First-principles data

Sc4Cu4Al4In3Sn (space group Immm) / MACE-MPA-0 (machine-learned potential) / V/N: 18 Å3/atom
trigonal Hf3Zr6Ti3Fe2Se4 (space group P31m) / r²SCAN+rVV10 / V/N: 18 Å3/atom
Ta12SnAu3 (space group Fm-3) / HSE06 hybrid DFT / V/N: 18 Å3/atom
Na6TeSeH2 (space group Fm-3m) / r2SCAN meta-GGA / V/N: 20 Å3/atom
orthorhombic AgCuIn2Bi2 (space group F222) / DFT (PBEsol) / V/N: 23 Å3/atom
rhombohedral AuInO2 (space group R-3m) / SevenNet-0 (machine-learned potential) / V/N: 15 Å3/atom
hexagonal Rh2Sn3 (space group P63/mmc) / DFT (PBEsol) / V/N: 20 Å3/atom
tetragonal UBi2 (space group P4/nmm) / PET-OMat-S (machine-learned potential) (remark: not the ground state) / V/N: 30 Å3/atom; vs observed: volume 29.33 Å³/atom (diffraction)
orthorhombic Mn3B4 (space group Immm) / PET-OMat-S (machine-learned potential) / V/N: 8 Å3/atom; vs observed: volume 8.24 Å³/atom (diffraction)
tetragonal V4GaGe (space group P4/mmm) / r2SCAN meta-GGA / V/N: 14 Å3/atom
monoclinic Cd2ZnNAs (space group P21/m) / DFT (PBEsol) / V/N: 18 Å3/atom
tetragonal Mn3Fe4 (space group I4/mmm) / DFT (PBEsol) / V/N: 11 Å3/atom